Simulation summary

compound, space group, case, theory, remark, result, experimental value
Heusler LiAg2Sn, Fm-3m, -, r²SCAN+rVV10, -, electronic density of states near the Fermi level (within about 0.2 eV) 0.224 states/eV per atom; Fermi velocity averaged over the Fermi surface 12.53 10⁵ m/s, -
LaLuAl2O6, Pmma, -3.6% (010) biaxial strain, PBE+D3(BJ), doubtful, directional harmonic mean hole mass ⟨1/m_h*⟩⁻¹ 1.354 m_0, -
CaPt5, P6/mmm, -, PBEsol, -, E_form -0.49 eV/atom, -
Co6MnO8, Fm-3m, -, PET-OMat-S (machine-learned potential), not the ground state, longitudinal wave speed c_L in a polycrystal 6.312 km/s; polycrystalline shear wave velocity 3.280 km/s; θ_D from the mean sound velocity 500.5 K, -
Zn2C, Fm-3m, -, MACE-MPA-0 (machine-learned potential), without LO-TO splitting, top zone-centre optical mode 205 cm⁻¹, -
Cs2AuInCl6, Pmn21, at a pressure of 8 GPa, PBE, -, D_calc 5.332 g/cc; mean nearest-neighbour distance 2.602 Å; maximum distance from Cl to its first-shell neighbors 2.630 Å; (V − V_0)/V_0 -26.59 %, -
Ti3Nb3Al2C4, P-3m1, +3% biaxial strain in the (10-10) plane, RPBE, -, electronic density of states near the Fermi level (within about 0.4 eV) 0.339 states/eV per atom, -
Ca2TiNbSe6, P-3m1, -, r2SCAN, -, calculated E_g 0.00 eV, -
ScAlGa2N4, R3m, -0.8% (0001) biaxial strain, PET-MAD-S 1.6 (machine-learned potential), -, strain energy per atom 2.266 meV/atom; average in-plane stress (σ_xx + σ_yy)/2 (tensile > 0) -4.811 GPa, -
FeNbS2Te2, P-6m2, -, rev-vdW-DF2, -, calculated E_g 0.00 eV, -
ordered AlAs0.75Sb0.25, Amm2, -, GFN1-xTB (tight binding), -, frequency of the lowest Γ-point optical mode (negative values denote imaginary frequencies) -42.32 cm⁻¹, -
Fe2Pt3Ni3, Pmmm, -, EAM (force field), -, bulk modulus 194 GPa, -
InAl4P3As2, R3m, +0.8% (0001) biaxial strain, PBE, -, volume per atom 23.2 Å^3/atom, -
cubic titania, Fm-3m, -, HSEsol, -, calculated E_g 2.58 eV, TiO2 (phase not stated): band gap = 3.2 eV (bulk)
α-sodium manganese dioxide, -, -, PBE, not the ground state, D_calc 4.018 g/cc; mean nearest-neighbour distance 2.045 Å; a-axis length 5.873 Å; lattice parameter b 2.875 Å; unit-cell parameter c 5.919 Å; conventional unit cell angle β 114.6 °, "a = 5.663, b = 2.86, c = 5.804 Å (X-ray powder diffraction, on the paper's own axes); NaMnO2 (β, Pmmn): density = 4.2 g/cm³"
HfSSe, -, 2D sheet, MS2, -, E_form -1.52 eV/atom, -
MnCoB4, Pmm2, -1.2% (001) biaxial strain, PBEsol, -, electronic density of states near the Fermi level (within about 0.2 eV) 0.267 states/eV per atom; strain energy per atom 4.681 meV/atom; average in-plane stress (σ_xx + σ_yy)/2 (tensile > 0) -8.257 GPa, -
MnS, R-3m, "+1.6% uniaxial strain along [0001], other dimensions held", revPBE+U, -, magnetic moment per atom 0.00 Bohr magnetons per atom, -
Ruddlesden-Popper strontium orthotitanate, -, -1% (110) biaxial strain, PET-OMat-S (machine-learned potential), -, strain energy per atom 2.257 meV/atom; average in-plane stress (σ_xx + σ_yy)/2 (tensile > 0) -2.643 GPa, -
NbGeSiO6, P2, -, PBEsol, -, volume per atom 17.2 Å^3/atom, -
YInO3, R3c, -, WC, -, average electron effective mass 0.38 m_0, -
NbWO4, I-4m2, -, rev-vdW-DF2, -, E_form -2.36 eV/atom, -
Sc2InGaN4, Pmm2, +0.5% (001) biaxial strain, PBE, -, volume per atom 11.6 Å^3/atom, -
RuIrNi2Al4, R-3m, -, WC, -, electronic density of states near the Fermi level (within about 0.2 eV) 0.547 states/eV per atom, -